Computed values

| Compound | Symmetry | System | Method | Result | lab value |
|---|---|---|---|---|---|
| Fe2Co3Ga | C2/m, #12 | - | LDA | magnetic moment 1.5 μB per atom | - |
| TaV5Rh2 | P-4m2, #115 | +2% biaxial strain in the (001) plane | HSE06 | calculated band gap 0.0 eV | - |
| MoIr3Al2 | P4/mmm | - | AM05 | density of states within about 0.2 eV of the Fermi level 0.293 states/eV per atom | - |
| silver aluminum selenide | Amm2, #38 | - | HSE06 | density of states within about 0.4 eV of the Fermi level 0.076 states/eV per atom | - |
| Cu4O3 | I41/amd | - | r2SCAN | spin polarisation near the Fermi level -4.00 %; largest spin moment on one atom 0.589 μB | ordered moment = 0.46 μB (for Cu, on Cu²⁺, the only magnetic site, by neutron diffraction, on a natural single crystal) |
| In3Al2P3Sb2 | Imm2, #44 | - | vdW-DF-C09 | calculated smallest direct gap 0.525 eV | - |
| Ca2Au3Ga | R-3m, #166 | - | PBEsol | lowest optical phonon at the zone centre (negative if imaginary) 42.40 cm⁻¹ | - |
| Cr3Sn | Pm-3n | - | AM05 | formation energy 0.2 eV per atom | - |